{"formula": "hexagonal Ru4HgPb", "sg": "No. 187", "xc": "DFT-LDA", "theoretical energy band gap [eV]": 0.00}
{"formula": "PdSe2", "sg": "Pa-3", "xc": "r2SCAN meta-GGA", "mean density of states in a window of roughly ±0.4 eV centred on EF [states/eV per atom]": 0.540, "polycrystalline shear modulus in the Voigt-Reuss-Hill approximation [GPa]": 15.34, "Young's modulus (Voigt–Reuss–Hill average) [GPa]": 43.59, "elastic constant C11 [GPa]": 100.0, "elastic constant C12 [GPa]": 87.60, "elastic constant C44 [GPa]": 27.66}
{"formula": "orthorhombic Li2CoGe2O6", "sg": "No. 43", "xc": "PBE+U", "largest atomic spin magnetic moment [μB]": 2.690}
{"formula": "hexagonal Mn3Sn", "sg": "No. 194", "case": "FM state", "xc": "DFT (PBEsol)", "volume [A^3/atom]": 13.3}
{"formula": "orthorhombic Rh2ZnGe3", "sg": "No. 42", "case": "with the lattice vectors of Rh2CdGe3", "xc": "DFT (PBE)", "mean distance to the closest neighbouring atom [angstrom]": 2.653, "average nearest-neighbor distance at the 15-coordinate Zn site [angstrom]": 3.086}
{"formula": "monoclinic NbTi3Si4", "sg": "No. 6", "xc": "DFT-LDA", "E_form [eV per atom]": -0.83}
{"formula": "orthorhombic CuTlF4", "sg": "No. 65", "case": "1 GPa", "xc": "DFT (PBEsol)", "theoretical energy band gap [eV]": 0.00}
{"formula": "ilmenite-type magnesium metasilicate", "case": "uniaxial strain ε = -1% along [0001]", "xc": "r2SCAN+rVV10", "remark": "without LO-TO splitting", "top zone-centre optical mode [cm-1]": 810, "experimental value": "unstrained MgSiO3 (R-3): highest zone-centre phonon = 802 cm⁻¹ (powder, 293 K, Raman spectroscopy)"}